ordered Ge0.25Si0.75 [#6]
functional: LDA
V/N: 20.1 Å³ per atom

BiIn2P [#156]
functional: PBE
V/N: 33.1 Å³ per atom

TlInAsBr [Fmmm]
functional: PBEsol
V/N: 27.8 Å³ per atom

beta-AlCo, at 3 gigapascals
functional: PBE
V/N: 11.4 Å³ per atom

CoNiSi2 [#4], uniaxial strain ε = -1.2% along [100]
functional: PBEsol
V/N: 10.7 Å³ per atom

O2Ti [#154]
functional: RPBE
V/N: 20.6 Å³ per atom
experiment: O2Ti (P42/mnm): volume 10.41 Å³/atom (diffraction)

ordered ZnS0.2Se0.6Te0.2 [#44], (001)-plane biaxial strain: -0.8%
functional: PBE
V/N: 23.8 Å³ per atom

Ni3Pd [#65], at 16 gigapascals
functional: PBE
V/N: 11.5 Å³ per atom